Computed values

PbYCuS3 [Pnma] by r2SCAN+rVV10 -> shear modulus 33 GPa, Young's modulus 84 GPa
Ca3Au2In3 [P-62m] by DFT-r2SCAN -> volume 25.4 Å³/atom
HfReTa(121) slab [Imma, #74] by DFT-r2SCAN -> surface energy 2.97 J/m2
CdDy5 [Cmmm, #65] by DFT-r2SCAN -> volume 29.1 Å³/atom
AuHfNi4 [F-43m, #216] by DFT-r2SCAN -> volume 12.8 Å³/atom
Gd3In3Pd2 [P-62m, #189] by DFT-r2SCAN -> largest atomic moment 7.11 μB, magnetisation 0.00 T, size of the spin polarisation at Fermi level 0.00 %, lead of parallel spins over the best other order -8 meV per magnetic atom
YNiAl2 [Cmcm] by DFT-r2SCAN -> volume 17.7 Å³/atom
HfNi5 [F-43m, #216] by DFT-r2SCAN -> energy of the cheapest swap of two unlike atoms 2.02 eV
GeO4Sn [P-421m, #113] by DFT-HSE06 -> calculated least direct gap 3.07 eV, calculated band gap with spin-orbit coupling 3.07 eV
sudovikovite (PtSe2), (0001) face by r2SCAN+rVV10 -> ionization energy 5.15 eV
CaCdSe2 [P-4m2, #115] by r2SCAN+rVV10 -> hole mass in the lightest direction 2.56 mₑ, hole mass in the heaviest direction 5.47 mₑ, distance from the holes' edge to the other spin's 0.00 eV, holes' distance to the next band at their edge 0.00 eV
Au2CdIn(110) slab [Pm, #6] by the study of adsorption in BEEF-vdW (on RPBE's structures) -> spread of the adsorption energy of COOH over BEEF-vdW's ensemble 0.22 eV, spread of the adsorption energy of COOH less that of HCOO over BEEF-vdW's ensemble 0.29 eV, spread of the adsorption energy of HCOO over BEEF-vdW's ensemble 0.25 eV
Cs2S2 [Immm, #71] by r2SCAN+rVV10 -> energy of formation -1.15 eV/atom
Rb2Te5 [C2/m] by the study of doping limits (r2SCAN+rVV10, against HSE06's band edges) -> n-type doping limit below the conduction-band bottom 0.07 eV, p-type doping limit above the valence-band top -0.47 eV
wolframite-type MnMoO4 by r2SCAN+rVV10 -> shear modulus 55 GPa, Young's modulus 146 GPa
N2NbTi [P63/mmc, #194] by DFT-r2SCAN -> energy of formation -1.60 eV/atom
Pd15Th4Tl [P4/m, #83] by DFT-r2SCAN -> density 12.55 g/cm³, energy above competing phases -7 meV/atom, cohesive energy 5.21 eV/atom, states at Fermi level 0.11 per eV per atom
Ag2GeMgO4(101) slab [I-4, #82] by DFT-r2SCAN (remark: may be polar) -> surface energy 0.95 J/m2
BNaO4Ti [I-4, #82] by DFT-r2SCAN -> volume 12.6 Å³/atom
ScRhGe [Pnma] by DFT-r2SCAN -> net moment 0.00 μB/atom
BNi4Si [Pnma, #62] by DFT-r2SCAN -> density 7.82 g/cm³, energy above competing phases 24 meV/atom, cohesive energy 5.29 eV/atom, states at Fermi level 0.49 per eV per atom
Ca16MoO48Zr15 [P-1, #2] by r2SCAN0 (remark: the magnetic order is undecided) -> largest atomic moment 1.10 μB, magnetisation 0.02 T
post-perovskite MgGeO3 [Cmcm] by DFT-r2SCAN -> volume 9.1 Å³/atom; vs experimental value: MgGeO3 (C2/c): volume 10.88 Å³/atom (293 K, diffraction)
InO3Pr [Pnma, #62] by DFT-r2SCAN -> electronic permittivity by r2SCAN 4.43